HSE03 run on As (R-3m, no. 166) finished: calculated band gap = 0.00 eV; vs measured: As (amorphous): band gap 1.18 eV (300 K)
MACE-MPA-0 (machine-learned potential) run on PuNi5 (P6/mmm, no. 191), (0001) in-plane biaxial strain of +1% finished: volume = 13.8 Å³/atom; vs measured: unstrained PuNi5 (P6/mmm): volume 13.62 Å³/atom (diffraction)